tetragonal MgBe₃₅(CN₂)₃₆ in I4̄2m by r2SCAN meta-GGA -> net magnetization 0.0 μB/atom
Sr2Ni9Ge in Cmmm, (010) surface by r2SCAN meta-GGA -> surface energy per unit area 1.4 J/m2
monoclinic HfTa₂Te₆ in C2/m by r2SCAN+D4 -> enthalpy of formation -0.6 eV/atom
hexagonal Co₂Ge in P6₃/mmc, non-spin-polarized by r2SCAN meta-GGA -> calculated bandgap energy 0.0 eV; vs measured: Co2Ge (hexagonal, P63/mmc): band gap 0 eV (metallic, no gap)
manganochromite (MnCr₂O₄) by r2SCAN+U -> volume per atom 11 Å³/atom; vs measured: volume 10.72 Å³/atom (diffraction)
orthorhombic SrGe₂O₅ in Cmce by r2SCAN meta-GGA -> volume per atom 11 Å³/atom
orthorhombic La₃Rh₄Ge₄ in Immm by r2SCAN meta-GGA -> volume per atom 20 Å³/atom
monoclinic Rb₃SmP₂S₈ in P2₁ by HSE06 hybrid DFT (remark: 4f levels left out) -> calculated bandgap energy 3.1 eV
rhombohedral Rb₆SeI₄ in R3̄c by r2SCAN meta-GGA -> volume per atom 49 Å³/atom
Sr2Cu2HfSe5 in C2/m by HSE06 hybrid DFT -> calculated bandgap energy 0.8 eV
Zr2TaB6 in P6/mmm, (10-13) surface by r2SCAN meta-GGA -> work function Φ 4.2 eV
2H-TaS₂ in P6₃/mmc by r2SCAN+rVV10 -> K0 53 GPa
VCd7Si8As4P12 in P1 by HSE06 hybrid DFT -> enthalpy of formation -0.3 eV/atom
monoclinic Sr₂Mg₁₃Zn₄ in C2/m by r2SCAN+rVV10 -> volume per atom 23 Å³/atom
hexagonal Sc₃Si₅ in P6̄2m, (213̄1) surface by DFT (PBEsol) -> surface energy per unit area 1.4 J/m2
monoclinic Sn₃WO₆ in C2/c by HSE06 hybrid DFT -> net magnetization 0.0 μB/atom
fergusonite YNbO4 in C2/c, (010) surface by r2SCAN meta-GGA -> valence band maximum below the vacuum level 7.8 eV
orthorhombic SrZn₂O₃ in Immm by r2SCAN meta-GGA -> K0 134 GPa
orthorhombic Er₃Cu₄Si₄ in Immm by r2SCAN meta-GGA -> enthalpy of formation -0.7 eV/atom
Co14Pt in P42/mnm by r2SCAN meta-GGA -> largest atom-resolved magnetic moment 2.06 μB, magnetic polarization J 1.82 T, magnitude of the spin polarisation of the Fermi-level density of states 76 %, min(E_non-FM) − EFM 115 meV per magnetic atom
columbite TiO₂, oxygen interstitial by the study of a defect in HSE06 (with r2SCAN's lattice and size correction) -> HSE06 donor ionization energy 2.56 eV, HSE06 acceptor ionisation energy of the defect, measured from the top of the valence band 2.67 eV, HSE06 trap depth of the deepest defect level, relative to the nearest band edge 1.65 eV
trigonal RbScW₂O₈ in P3̄m1, neutral vacant tungsten site by r2SCAN meta-GGA -> net magnetic moment of the vacancy supercell relative to the pristine supercell 0.00 μB
tetragonal ScTi₂Al₅ in I4/mmm by r2SCAN meta-GGA -> transport spin polarization (negative if minority spins dominate) 0.00 %, smallest unscreened plasma frequency for any polarisation direction 3.06 eV, largest principal value of the plasma frequency tensor 3.83 eV, ρλ product 16.4 10⁻¹⁶ Ω m², minimum ρλ over the transport axes 15.0 10⁻¹⁶ Ω m², ρ × λ (worst-case axis) 20.0 10⁻¹⁶ Ω m²
strontianite (SrCO₃) by HSE06 hybrid DFT -> calculated smallest direct gap 6.50 eV, calculated Eg (with SOC) 6.48 eV, ρ_calc 3.74 g/cc, formation energy with respect to competing phases -461 meV atom⁻¹; vs measured: density 3.785 g/cm³ (orthorhombic)